Q: What does r²SCAN give for monoclinic Ag3Ba3V4 [No. 11] (remark: the magnetic order is undecided)?
A: The largest atom-resolved magnetic moment is 1.64 μ_B, the magnetization is 0.15 T and the abs(P(EF)) is 3 %.

Q: What does r2SCAN+rVV10 give for triclinic Mo2O7Zr [No. 2]?
A: The largest atom-resolved magnetic moment is 0.56 μ_B, the magnetization is 0.00 T, the abs(P(EF)) is 0.00 % and the energy of the lowest non-ferromagnetic order relative to the ferromagnetic state is -13 meV per magnetic atom.

Task: estimate the r2SCAN+U result for monoclinic CuO4V2 [No. 15].
Answer: largest atom-resolved magnetic moment 1.47 μ_B

Task: estimate the r2SCAN+U result for cubic Mn3MoO6 [No. 206].
Answer: largest atom-resolved magnetic moment 3.59 μ_B, magnetization 1.56 T, abs(P(EF)) 100 % and energy of the lowest non-ferromagnetic order relative to the ferromagnetic state 33 meV per magnetic atom

Task: estimate the r²SCAN result for orthorhombic Co2Ge9Pd16 [No. 38] (remark: the magnetic order is undecided).
Answer: largest atom-resolved magnetic moment 1.98 μ_B, magnetization 0.11 T, abs(P(EF)) 5 % and energy of the lowest non-ferromagnetic order relative to the ferromagnetic state -6 meV per magnetic atom

Q: What does r²SCAN give for Cr25Ge3 [P-4m2]?
A: The largest atom-resolved magnetic moment is 2.75 μ_B, the magnetization is 0.06 T and the abs(P(EF)) is 29 %.

Q: What does r²SCAN give for tetragonal Hf4MnSb2 [No. 140]?
A: The largest atom-resolved magnetic moment is 2.12 μ_B, the magnetization is 0.00 T, the abs(P(EF)) is 0.00 % and the energy of the lowest non-ferromagnetic order relative to the ferromagnetic state is -9 meV per magnetic atom.

Q: What does r2SCAN+rVV10 give for triclinic AlInNbTe5 [No. 2] (remark: the magnetic order is undecided)?
A: The largest atom-resolved magnetic moment is 0.34 μ_B, the magnetization is 0.02 T, the abs(P(EF)) is 25 % and the energy of the lowest non-ferromagnetic order relative to the ferromagnetic state is 0.0 meV per magnetic atom.

Q: What does r²SCAN give for orthorhombic C2NiW2 [No. 44] (remark: the magnetic order is undecided)?
A: The largest atom-resolved magnetic moment is 0.72 μ_B, the magnetization is 0.07 T, the abs(P(EF)) is 10 % and the energy of the lowest non-ferromagnetic order relative to the ferromagnetic state is 0.0 meV per magnetic atom.

Task: estimate the r2SCAN+rVV10 result for orthorhombic CoIrPt2Te6 [No. 31].
Answer: largest atom-resolved magnetic moment 1.31 μ_B, magnetization 0.01 T, abs(P(EF)) 15 % and energy of the lowest non-ferromagnetic order relative to the ferromagnetic state -27 meV per magnetic atom

Task: estimate the r2SCAN+rVV10 result for hexagonal AsV [No. 194].
Answer: largest atom-resolved magnetic moment 1.53 μ_B, magnetization 0.00 T, abs(P(EF)) 0.00 % and energy of the lowest non-ferromagnetic order relative to the ferromagnetic state -94 meV per magnetic atom

Q: What does r²SCAN give for tetragonal Ag2FeMg [No. 123] (remark: the magnetic order is undecided)?
A: The largest atom-resolved magnetic moment is 2.91 μ_B, the magnetization is 0.48 T, the abs(P(EF)) is 30 % and the energy of the lowest non-ferromagnetic order relative to the ferromagnetic state is 0.0 meV per magnetic atom.

Task: estimate the r2SCAN+U result for trigonal AlFeMo2Na2O10 [No. 156].
Answer: largest atom-resolved magnetic moment 3.83 μ_B, magnetization 0.00 T and energy of the lowest non-ferromagnetic order relative to the ferromagnetic state -231 meV per magnetic atom

Q: What does r²SCAN give for orthorhombic AuCuMgO2 [No. 38] (remark: the magnetic order is undecided)?
A: The largest atom-resolved magnetic moment is 0.60 μ_B, the magnetization is 0.00 T and the abs(P(EF)) is 12 %.

Q: What does r2SCAN+rVV10 give for NiHfTe4 [P2/m]?
A: The largest atom-resolved magnetic moment is 0.84 μ_B, the magnetization is 0.00 T, the abs(P(EF)) is 0.00 % and the energy of the lowest non-ferromagnetic order relative to the ferromagnetic state is -18 meV per magnetic atom.

Task: estimate the r2SCAN+rVV10 result for CoNi2P [P63cm].
Answer: largest atom-resolved magnetic moment 1.26 μ_B, magnetization 0.00 T, abs(P(EF)) 0.00 % and energy of the lowest non-ferromagnetic order relative to the ferromagnetic state -13 meV per magnetic atom

Task: estimate the r²SCAN result for tetragonal B2BeFe5 [No. 140].
Answer: largest atom-resolved magnetic moment 2.41 μ_B, magnetization 1.78 T, abs(P(EF)) 11 % and energy of the lowest non-ferromagnetic order relative to the ferromagnetic state 151 meV per magnetic atom

Task: estimate the r²SCAN result for orthorhombic GaLaMo [No. 63] (remark: the magnetic order is undecided).
Answer: largest atom-resolved magnetic moment 0.14 μ_B, magnetization 0.02 T and abs(P(EF)) 23 %

Q: What does r²SCAN give for orthorhombic AlBMn [No. 63]?
A: The largest atom-resolved magnetic moment is 2.37 μ_B, the magnetization is 0.00 T, the abs(P(EF)) is 0.00 % and the energy of the lowest non-ferromagnetic order relative to the ferromagnetic state is -97 meV per magnetic atom.

Q: What does r2SCAN+U give for CoPtGa2O6 [P-1]?
A: The largest atom-resolved magnetic moment is 2.58 μ_B, the magnetization is 0.00 T and the energy of the lowest non-ferromagnetic order relative to the ferromagnetic state is -4 meV per magnetic atom.

Q: What does r²SCAN give for hexagonal BCr2Ge [No. 194]?
A: The largest atom-resolved magnetic moment is 1.31 μ_B, the magnetization is 0.00 T, the abs(P(EF)) is 0.00 % and the energy of the lowest non-ferromagnetic order relative to the ferromagnetic state is -93 meV per magnetic atom.

Task: estimate the r²SCAN result for rhombohedral Mg2MnNi3 [No. 166].
Answer: largest atom-resolved magnetic moment 3.52 μ_B, magnetization 0.61 T, abs(P(EF)) 1 % and energy of the lowest non-ferromagnetic order relative to the ferromagnetic state 67 meV per magnetic atom

Q: What does r²SCAN give for Cr3Fe3Ge2B [P-62m]?
A: The largest atom-resolved magnetic moment is 2.30 μ_B, the magnetization is 0.00 T, the abs(P(EF)) is 0.00 % and the energy of the lowest non-ferromagnetic order relative to the ferromagnetic state is -55 meV per magnetic atom.

Q: What does r²SCAN give for Co6C9H14Se6 [Cm]?
A: The largest atom-resolved magnetic moment is 1.92 μ_B and the magnetization is 0.00 T.

Task: estimate the r²SCAN result for trigonal Fe2NbRh3 [No. 164] (remark: the magnetic order is undecided).
Answer: largest atom-resolved magnetic moment 3.18 μ_B, magnetization 0.00 T, abs(P(EF)) 0.00 % and energy of the lowest non-ferromagnetic order relative to the ferromagnetic state -1 meV per magnetic atom

Q: What does r2SCAN+U give for Ni5GeO4(BO3)2 [Pnma]?
A: The largest atom-resolved magnetic moment is 1.70 μ_B, the magnetization is 0.00 T and the energy of the lowest non-ferromagnetic order relative to the ferromagnetic state is -18 meV per magnetic atom.

Q: What does r²SCAN give for triclinic BaCrMoTe4 [No. 2] (remark: the magnetic order is undecided)?
A: The largest atom-resolved magnetic moment is 3.21 μ_B, the magnetization is 0.14 T, the abs(P(EF)) is 23 % and the energy of the lowest non-ferromagnetic order relative to the ferromagnetic state is 0.0 meV per magnetic atom.

Q: What does r2SCAN+rVV10 give for tetragonal Co2FeRuS5 [No. 82]?
A: The largest atom-resolved magnetic moment is 2.52 μ_B, the magnetization is 0.02 T and the energy of the lowest non-ferromagnetic order relative to the ferromagnetic state is -81 meV per magnetic atom.

Task: estimate the r²SCAN result for hexagonal Mn5Si3 [No. 193].
Answer: largest atom-resolved magnetic moment 3.25 μ_B, magnetization 1.62 T, abs(P(EF)) 8 % and energy of the lowest non-ferromagnetic order relative to the ferromagnetic state 88 meV per magnetic atom
Experimentally, Mn5Si3 (P63/mcm) has an ordered moment of 2.3 μB (for Mn, the largest of the sites' moments).

Task: estimate the r²SCAN result for BaCu4N2 [C2/m].
Answer: largest atom-resolved magnetic moment 0.21 μ_B, magnetization 0.00 T, abs(P(EF)) 0.00 % and energy of the lowest non-ferromagnetic order relative to the ferromagnetic state -33 meV per magnetic atom

Task: estimate the r2SCAN+U+rVV10 result for rhombohedral Ni2O3 [No. 167].
Answer: largest atom-resolved magnetic moment 1.16 μ_B, magnetization 0.52 T, abs(P(EF)) 100 % and energy of the lowest non-ferromagnetic order relative to the ferromagnetic state 46.9 meV per magnetic atom

Q: What does r²SCAN give for tetragonal AgFe2Pd [No. 129] (remark: the magnetic order is undecided)?
A: The largest atom-resolved magnetic moment is 3.16 μ_B, the magnetization is 0.00 T, the abs(P(EF)) is 0.00 % and the energy of the lowest non-ferromagnetic order relative to the ferromagnetic state is -2 meV per magnetic atom.